| crystal | symmetry | case | measured | functional | remark | result |
|---|---|---|---|---|---|---|
| BeZn3S4 | I-42m | (100) surface, 5.2 Å film | - | PBEsol | - | surface energy 1.4 J/m² |
| Pt2Se3Te | P21/m | sheet, 2 layers | - | r2SCAN | - | density of states within about 0.2 eV of the Fermi level 0.213 states/eV per atom |
| Ti-W-Ir compound Ti3WIr2 | - | thin film exposing the (110) face, around 9 Å thick, {110} surface in the parent cubic setting, substitutional Rh on the outermost Ir sites | - | HSE03 | - | calculated band gap 0.0 eV |
| hexagonal ScAuSi (scandium gold silicide) | P-6m2 | neutral oxygen at an interstitial site (O_i), 24-atom simulation cell | - | r2SCAN | doubtful: the cell, or its vacuum, may be too small for this result | largest shift of a host atom 0.738 Å |
| monoclinic YZnGeN3 | Cc | neutral nitrogen vacancy (V_N) (next to 1 Ge, 2 Y and 1 Zn), 36-atom simulation cell | - | HSE06 | - | mean outward shift of the defect site's first shell of neighbours -0.023 Å; largest shift of a host atom 0.163 Å |
| tetragonal Zr-Zn-Al compound Zr2ZnAl | I4/mmm | - | - | PBEsol | - | volume 18 Å³ per atom |
| hexagonal SbSeCl | P63mc | - | - | rVV10 | - | volume 29 Å³ per atom |
| Pd-Ni compound Pd4Ni | - | thin film exposing the (001) face, around 9 Å thick, {100} surface in the parent cubic setting, substitutional Au on the outermost Pd sites | - | LDA | - | work function 5.6 eV |
| monoclinic HfPt2Se3Te3 | Cm | substitutional chlorine on the tellurium site (Cl_Te) (site 3 of 3), 1-in-12 replacement | - | r²SCAN+D3(BJ) | doubtful: a label or description may not fit the structure that was computed | mean distance from the doped site to its 3 nearest neighbours 2.764 Å |
| tetragonal ordered W2.5Mo0.5Ni | P-4m2 | - | - | revTPSS | - | density of states within about 0.4 eV of the Fermi level 1.032 states/eV per atom |
| tetragonal bismuth oxytelluride (Bi2O2Te) | I4/mmm | substitutional tin on the bismuth site (Sn_Bi), 1-in-10 replacement | - | PBEsol | - | substitution energy 0.1 eV |
| chalcopyrite cadmium silicon arsenide | - | substitutional chlorine on the arsenic site (Cl_As), 1-in-16 replacement | undoped CdSiAs2 (I-42d): band gap = 1.6 eV | optPBE-vdW | - | calculated widest gap near the Fermi level 0.449 eV; calculated gap between filled and empty levels 0.449 eV |
| WMn2Ga | P4/mmm | (110) surface, 8.4 Å film | - | PBEsol | - | calculated band gap 0.0 eV |
| HfAu4Ga | Cmmm | (100) surface, 9.8 Å film | - | TASK | - | work function 4.5 eV |
| tetragonal LaAuAgGe2 (lanthanum gold silver germanide) | I-4m2 | substitutional nickel on the gold site (Ni_Au), with 20% nickel | - | r2SCAN | - | density of states within about 0.4 eV of the Fermi level 0.301 states/eV per atom |
| monoclinic Tb3Y2Ru2O12 (terbium yttrium ruthenium oxide) | C2/m | - | - | HLE17 | - | calculated band gap 0.0 eV |
| Hf2Ta3VC6 | P3m1 | neutral Ta vacancy (site 2 of 3), 48-atom cell | - | TM | - | density of states within about 0.4 eV of the Fermi level 0.280 states/eV per atom |
| SrPt2CuSi2 | P-3m1 | - | - | PBEsol | - | volume 18 Å³ per atom |
| trigonal SrSiV2O8 | P-3 | (10-10) surface, film 9.2 angstroms in thickness | - | WC | doubtful: it includes the strain energy of another functional's geometry | surface energy 0.7 J/m² |
| rhombohedral La2Pd6B (lanthanum palladium boride) | R-3m | - | - | OFR2 | - | density of states within about 0.4 eV of the Fermi level 0.315 states/eV per atom |
| trigonal Pt2ZnGe2 (platinum zinc germanide) | P-3m1 | - | - | LDA | - | calculated band gap 0.0 eV |
| rhombohedral Mo-Al compound MoAl5 | R-3c | substitutional zinc on the molybdenum site (Zn_Mo), 1-in-8 replacement | - | r2SCAN | - | lattice constant a 4.895 Å; lattice constant c 26.44 Å; mean distance from the doped site to its 12 nearest neighbours 2.818 Å; change in volume per atom 0.567 % |
| rhombohedral boron nitride | - | - | optical gap = 5.95 eV (3-layer polytype, 8 K, micro-photoluminescence) | HSE06 | - | calculated widest gap near the Fermi level 5.405 eV; calculated gap between filled and empty levels 5.405 eV |
| triclinic ordered InSe0.5S0.5 | P1 | - | - | RPA@r²SCAN | - | energy of mixing from InSe and InS in the C2/m structure 6.829 meV/atom |